First-principles data

r²SCAN run on Ag2Cu2AlInGa2Se4Te4 [C2], +1% biaxial strain in the (100) plane finished: cell volume per atom = 27.1 Å³/atom
optB86b-vdW run on Au2Nb [P6/mmm, #191] finished: cell volume per atom = 17.2 Å³/atom; vs expt.: volume = 16.69 Å³/atom (diffraction)
AM05 run on CoRhIrV [Pmmm, #47] finished: cell volume per atom = 12.4 Å³/atom
r²SCAN run on TiSiC2 [P6_3mc, #186], [11-20] axis strained uniaxially by -1.5% finished: cell volume per atom = 11.6 Å³/atom
r²SCAN run on stannite HgCu2GeS4 [I-42m, #121], [100] axis strained uniaxially by +2% finished: cell volume per atom = 20.0 Å³/atom; vs expt.: unstrained HgCu2GeS4 (I-42m): volume = 19.84 Å³/atom (diffraction)
DFT-LDA run on PdPt2IrSi4 [Pm, #6], +2% equibiaxial strain in (010) finished: cell volume per atom = 14.6 Å³/atom
PET-OMat-S (machine-learned potential) run on TaWIrCo5 [Amm2] finished: cell volume per atom = 12.4 Å³/atom
SevenNet-l3i5+D3(BJ) (machine-learned potential) run on Bi4Cu2Mg2Ba3 [P-3m1, #164] finished: cell volume per atom = 31.5 Å³/atom
GGA-PBEsol run on FeMnGe [P6_3/mmc, #194], under 3 GPa pressure finished: cell volume per atom = 11.5 Å³/atom
EAM (force field) run on Pt3Co7 [Amm2] finished: cell volume per atom = 12.1 Å³/atom
EAM (force field) run on MoPtPdCu [F-43m] finished: cell volume per atom = 14.8 Å³/atom
PET-OMat-S (machine-learned potential) run on Zn8NbMn3 [P3m1, #156], under 5 GPa pressure finished: cell volume per atom = 13.9 Å³/atom
GGA-PBEsol run on ScCuTe2 [I-42d, #122] finished: cell volume per atom = 29.4 Å³/atom
HSE run on PdLaSi2 [Cmcm, #63] finished: cell volume per atom = 19.5 Å³/atom
HSE run on ordered Mg0.25Hg0.75S [R3m, #160], +0.8% equibiaxial strain in (0001) finished: cell volume per atom = 25.4 Å³/atom
HSE run on Cu7Pt5 [Cmmm, #65] finished: cell volume per atom = 13.5 Å³/atom
vdW-DF-C09 run on Ba2HfGeO6 [P4/mmm] finished: cell volume per atom = 13.2 Å³/atom
r²SCAN run on Al3B2As5 [I-4m2, #119] finished: cell volume per atom = 19.0 Å³/atom
revTPSS run on IrSc2Mg [P4/mmm, #123] finished: cell volume per atom = 20.1 Å³/atom
GGA-PBEsol run on PtB [I4/mmm, #139] finished: cell volume per atom = 13.6 Å³/atom; vs expt.: PtB (P63/mmc): volume = 9.91 Å³/atom (diffraction)
GGA-PBEsol run on Y4BiSb3 [Cmmm], at 2 GPa finished: cell volume per atom = 28.2 Å³/atom
PET-MAD-S 1.6 (machine-learned potential) run on FrAg2CuS2 [C2/m] (remark: doubtful: it relaxed to a cell whose proportions differ from the given one's by over 8%) finished: cell volume per atom = 31.1 Å³/atom
PET-OMat-S (machine-learned potential) run on ZnCuSrGe2 [I-4m2, #119] finished: cell volume per atom = 19.7 Å³/atom
SCAN+rVV10 run on SnInAs [I4mm, #107] finished: cell volume per atom = 24.1 Å³/atom